DFT results

- O in Pnnm, no. 58: rev-vdW-DF2 CBM effective mass 2.43 mₑ
- SrCF in C2/m: WC CBM effective mass 0.82 mₑ
- AlRuCrHf in F-43m, no. 216: r²SCAN+SOC (remark: doubtful: the gap is so narrow that the bands may be inverted) CBM effective mass 0.40 mₑ
- Pb2CdSn3S6 in C2/m: GAM (remark: doubtful) CBM effective mass 0.22 mₑ
- P4SO6 in P21/c, no. 14: HSE06+D3(BJ) CBM effective mass 1.36 mₑ
- Al4SiO8 in C2/m, no. 12: r2SCAN CBM effective mass 0.41 mₑ
- CH3F in P21/c, at 2 GPa: LDA (remark: doubtful: the cells may differ in a second way, such as a distortion that only some of them made, so their differences needn't come from the stated change) CBM effective mass 1.02 mₑ
- SiGeO4 in I-4: GLLB-SC CBM effective mass 0.62 mₑ
- Al4PAsSb2 in Cm, no. 8, +1.5% strain applied along the [001] axis: r2SCAN (remark: doubtful) CBM effective mass 0.34 mₑ
- Ga2TeSe2 in P1, no. 1, +2.4% (001) biaxial strain: PBEsol CBM effective mass 0.14 mₑ
- ScHI2 in R3m: LDA CBM effective mass 0.84 mₑ
- C14H8Se2 in P21/c, no. 14: r2SCAN CBM effective mass 2.16 mₑ
- La3LuSc2O9 in P3m1, -3% biaxial strain in the (0001) plane, other dimensions held: HSE06 CBM effective mass 1.59 mₑ
- LiSr2AuO4 in P4/mmm, +1% biaxial strain in the (001) plane: HSE06 CBM effective mass 0.91 mₑ
- CoCsS2 in R3m, no. 160: PBEsol CBM effective mass 0.52 mₑ
- Sc2Ge2O7 in C2/c, no. 15, in the Al2Ge2O7 lattice: mBJ CBM effective mass 0.85 mₑ
- C8H10ClNO in P-1, no. 2: r²SCAN+D3(BJ) CBM effective mass 2.76 mₑ
- TlLi2Cl5 in I4mm, no. 107: PBEsol CBM effective mass 0.47 mₑ
- wurtzite InP: vdW-DF-cx CBM effective mass 0.04 mₑ; vs measured: InP (P63mc): electron mass 0.078 m_e (nanostructure, along c, magneto-photoluminescence up to 29 T)
- C32H34N2O2S2 in P-1, no. 2, pressure: 1.5 GPa: SCC-DFTB+LJ (tight binding) (remark: doubtful) CBM effective mass 7.35 mₑ
- 2H-NiSrO3, pressure: 6 GPa: rev-vdW-DF2 CBM effective mass 1.16 mₑ
- CuAuAl2S4 in I-4, at 2 GPa: LDA CBM effective mass 0.18 mₑ
- Li3ClI2 in Imm2, no. 44: LDA CBM effective mass 0.39 mₑ
- Mg6Se5S in P-62m, no. 189: r2SCAN CBM effective mass 0.38 mₑ